Computed values

r2SCAN and r2SCAN+rVV10 predicts that Zn2HgMgSe4 [I-42m, tetragonal] has an optical dielectric constant of 6.50, an ionic contribution to the dielectric constant of 4.23, a refr. index of 2.55, a Δn of 0.012, a reflectance R (hν < Eg) of 0.190 and a high-frequency polarizability α∞ of 30.6 Å³ per formula unit.
HSE06 predicts that K2PbO6H6 [R-3, rhombohedral] has an optical dielectric constant of 2.78, a refr. index of 1.67, a Δn of 0.040, a reflectance R (hν < Eg) of 0.063 and a high-frequency polarizability α∞ of 14.5 Å³ per formula unit.
HSE06 gives RuFeO4 [P2_1/c, monoclinic] an optical dielectric constant of 9.68, a refr. index of 3.11, a Δn of 0.042, a reflectance R (hν < Eg) of 0.264 and a high-frequency polarizability α∞ of 11.2 Å³ per formula unit.
HSE06 predicts that Fe10O11 [P-1, triclinic] has an optical dielectric constant of 6.03, a refr. index of 2.46, a Δn of 0.373, a reflectance R (hν < Eg) of 0.177 and a high-frequency polarizability α∞ of 32.4 Å³ per formula unit.
HSE06 predicts that Ca4SbAsO [I4mm, tetragonal] has an optical dielectric constant of 7.00, a refr. index of 2.65, a Δn of 0.060, a reflectance R (hν < Eg) of 0.204 and a high-frequency polarizability α∞ of 27.1 Å³ per formula unit.
In experiments on AlInP2 (alloy, F-43m), the refractive index is 2.9251 (film, at 1735.21 nm, spectroscopic ellipsometry at 1.735 µm). r2SCAN gives AlInP2 [P-4m2, tetragonal] an optical dielectric constant of 8.34, an ionic contribution to the dielectric constant of 2.57, a refr. index of 2.89, a Δn of 0.020, a reflectance R (hν < Eg) of 0.236 and a high-frequency polarizability α∞ of 15.6 Å³ per formula unit.
r2SCAN+U+rVV10 and HSE06 predicts that CdI2-type VCl2 has an optical dielectric constant of 3.37, an ionic contribution to the dielectric constant of 1.00, a refr. index of 1.84, a Δn of 0.193, a reflectance R (hν < Eg) of 0.087 and a high-frequency polarizability α∞ of 6.80 Å³ per formula unit.
r2SCAN predicts that Sr4MgSi2N6 [Fddd] has an optical dielectric constant of 4.73, an ionic contribution to the dielectric constant of 13.2, a refr. index of 2.18, a Δn of 0.036, a reflectance R (hν < Eg) of 0.137 and a high-frequency polarizability α∞ of 26.5 Å³ per formula unit.
As measured, WCuO4 (P-1) has an electronic permittivity of 4.5 (along c, fit to index dispersion from interference fringes). HSE06 gives WCuO4 [P-1, triclinic] an optical dielectric constant of 4.31, a refr. index of 2.08, a Δn of 0.219, a reflectance R (hν < Eg) of 0.122 and a high-frequency polarizability α∞ of 9.13 Å³ per formula unit.
r2SCAN and r2SCAN+rVV10 gives ZnGaAlTe2Se2 [P1] an optical dielectric constant of 7.26, an ionic contribution to the dielectric constant of 2.68, a refr. index of 2.69, a Δn of 0.089, a reflectance R (hν < Eg) of 0.210 and a high-frequency polarizability α∞ of 30.5 Å³ per formula unit.
In the lab, Ca5P3O12F (P63/m) shows an electronic permittivity of 2.67 (apatite, along c), a refractive index of 1.63 (single crystal, at 587.6 nm) and a size of the birefringence of 0.003 (fluorapatite, synthetic). r2SCAN gives Ca5P3O12F [P6_3/m, hexagonal] an optical dielectric constant of 2.76, an ionic contribution to the dielectric constant of 7.04, a refr. index of 1.66, a Δn of 0.002, a reflectance R (hν < Eg) of 0.062 and a high-frequency polarizability α∞ of 23.0 Å³ per formula unit.
HSE06 gives Pt4ZrHf2Sb4 [I-42m, tetragonal] an optical dielectric constant of 14.6, a refr. index of 3.82, a Δn of 0.062, a reflectance R (hν < Eg) of 0.343 and a high-frequency polarizability α∞ of 49.6 Å³ per formula unit.